Task: estimate the HSE06 result for ordered RbMg$_{0.5}$Cd$_{0.5}$F$_3$ (Fm$\bar{3}$m, cubic).
Answer: theoretical band gap 7.38 eV

Q: What does HSE06 give for CaMgBiI (R$\bar{3}$m, rhombohedral)?
A: The theoretical band gap is 1.89 eV.

Task: estimate the GW (G₀W₀@r2SCAN) result for rutile magnesium fluoride.
Answer: theoretical band gap 12.57 eV
In experiments on it, the band gap is 12.4 eV (reflectance).

Task: estimate the HSE06 result for beryllium sulfide (BeS) (P$\bar{3}$m1, trigonal).
Answer: theoretical band gap 4.53 eV
Experiment gives BeS (F-43m) a band gap of 5.5 eV.

Q: What does HSE06 give for Ba$_3$Au$_3$O (C2/m, monoclinic)?
A: The theoretical band gap is 0.00 eV.

Q: What does HSE06 give for TlMoF4 (C2/c)?
A: The theoretical band gap is 3.72 eV.

Q: What does HSE06 give for Na$_2$CeSbSe$_4$ (P2/m, monoclinic)?
A: The theoretical band gap is 1.59 eV.

Q: What does HSE06 give for Eu$_7$H$_{12}$Br$_2$ (P$\bar{6}$, hexagonal)?
A: The theoretical band gap is 2.39 eV.

Q: What does HSE06 give for SrAl2GeO6 (C2/c)?
A: The theoretical band gap is 5.61 eV.

Q: What does HSE06 give for Eu$_2$BiS$_4$ (Pnma, orthorhombic)?
A: The theoretical band gap is 0.00 eV.

Q: What does HSE06 give for ErAsSe (Pnma) (remark: 4f levels left out)?
A: The theoretical band gap is 0.00 eV.

Q: What does HSE06 give for Fe$_7$Ti$_5$O$_{18}$ (P1, triclinic)?
A: The theoretical band gap is 1.44 eV.

Q: What does HSE06 give for ZnGa4As4S (R3m)?
A: The theoretical band gap is 1.43 eV.

Task: estimate the r2SCAN+rVV10 result for La$_2$AsS (P4/mmm, tetragonal).
Answer: theoretical band gap 0.00 eV

Task: estimate the HSE06 result for Bi$_2$Sn$_3$S$_8$ (C2/m, monoclinic).
Answer: theoretical band gap 0.53 eV

Q: What does HSE06 give for Cs3LiMg2Cl8 (P-3m1)?
A: The theoretical band gap is 6.62 eV.

Q: What does HSE06 give for SrMg$_2$Cu$_2$Ge$_2$ (R$\bar{3}$m, rhombohedral)?
A: The theoretical band gap is 0.00 eV.

Task: estimate the HSE06 result for Sr$_6$PS$_4$ (Cmcm, orthorhombic).
Answer: theoretical band gap 0.22 eV

Task: estimate the HSE06 result for Y5BiP6 (C2/m).
Answer: theoretical band gap 0.28 eV

Task: estimate the HSE06 result for LaNiRhAs$_2$ (P4/nmm, tetragonal).
Answer: theoretical band gap 0.00 eV

Task: estimate the r²SCAN result for La$_5$RuGe$_2$ (Pbam, orthorhombic).
Answer: theoretical band gap 0.00 eV

Task: estimate the HSE06 result for K2ZnP4O12 (Cc).
Answer: theoretical band gap 7.06 eV

Q: What does r²SCAN give for MgRh2P (Pnma)?
A: The theoretical band gap is 0.00 eV.

Q: What does r2SCAN+rVV10 give for RbMnAlTe$_3$ (Cmcm, orthorhombic)?
A: The theoretical band gap is 0.88 eV.

Task: estimate the HSE06 result for C$_{12}$H$_{16}$N$_2$O$_3$ (P$\bar{1}$, triclinic).
Answer: theoretical band gap 5.41 eV

Q: What does HSE06 give for MgZn$_2$V$_3$O$_8$ (C2/m, monoclinic)?
A: The theoretical band gap is 1.81 eV.

Q: What does r²SCAN give for CmZn3As3 (R-3)?
A: The theoretical band gap is 0.82 eV.

Q: What does HSE06 give for RbAu(SO$_4$)$_2$ (P$\bar{1}$, triclinic)?
A: The theoretical band gap is 3.45 eV.

Task: estimate the HSE06 result for BaAcNpO6 (P-31c).
Answer: theoretical band gap 3.10 eV

Q: What does HSE06 give for Pd6As2Se (C2/m)?
A: The theoretical band gap is 0.00 eV.

Task: estimate the r²SCAN result for Ti6PdAs2 (P-62m).
Answer: theoretical band gap 0.00 eV

Task: estimate the HSE06 result for MgW$_4$O$_{12}$ (P$\bar{4}$2m, tetragonal).
Answer: theoretical band gap 0.00 eV